{"compound": "Na₂KRbSeS", "space_group": "Imm2, #44", "method": "DFT-r2SCAN", "effective mass of electrons [mₑ]": 0.29}
{"compound": "Ba3As2Sb", "space_group": "P-62m", "method": "vdW-DF3-opt1", "volume [Å3/atom]": 37}
{"compound": "Cu₄Ca₂Te₃Se", "space_group": "Cm, #8", "method": "DFT-HSE06", "volume [Å3/atom]": 23}
{"compound": "AgGaCl3Br", "space_group": "P1", "system": "+2% uniaxial strain along [100]", "method": "DFT-PBEsol", "lowest q = 0 optical phonon frequency ν_opt (minus sign if imaginary) [cm-1]": 25.86}
{"compound": "CuGa3P2Se2", "space_group": "P-4m2", "method": "MACE-MPA-0 (machine-learned potential)", "volume [Å3/atom]": 22}
{"compound": "Cu₂NiMn", "space_group": "I4̄m2, #119", "method": "DFT-r2SCAN", "volume [Å3/atom]": 12}
{"compound": "Ag₈TaSc", "space_group": "P4/m, #83", "method": "r2SCAN+SOC", "volume [Å3/atom]": 17}
{"compound": "SnCs₂Cl₄Br₂", "space_group": "C2/m, #12", "method": "vdW-DF2", "volume [Å3/atom]": 34}
{"compound": "TlPtF₆", "space_group": "C2/m, #12", "method": "rVV10", "remark": "doubtful: it relaxed to a cell whose proportions differ from the given one's by over 8%", "K0 [GPa]": 42}
{"compound": "BaH₂", "space_group": "Pnma, #62", "method": "DFT-r2SCAN", "mass density [g/cm^3]": 4.185, "mean distance to the closest neighbouring atom [angstrom]": 2.665, "a [angstrom]": 6.792, "length of lattice vector b [angstrom]": 4.146, "c lattice constant [angstrom]": 7.852, "⟨d⟩ from the Ba site to its 9 NNs [angstrom]": 2.782, "experimental value": "density 4.21 g/cm³ (C29), a = 6.782, b = 4.16, c = 7.843 Å (orthorhombic cotunnite-type, 298 K, Pnma setting, neutron powder diffraction, on the paper's own axes)"}
{"compound": "Na₃Rb₂CsSb₂", "space_group": "R3̄m, #166", "method": "MACE-MPA-0 (machine-learned potential)", "remark": "without LO-TO splitting", "highest Γ-point phonon frequency [cm-1]": 255}
{"compound": "InGa2Al3Sb6", "space_group": "Pmm2", "method": "MS-PBEl", "effective mass of electrons [mₑ]": 0.05}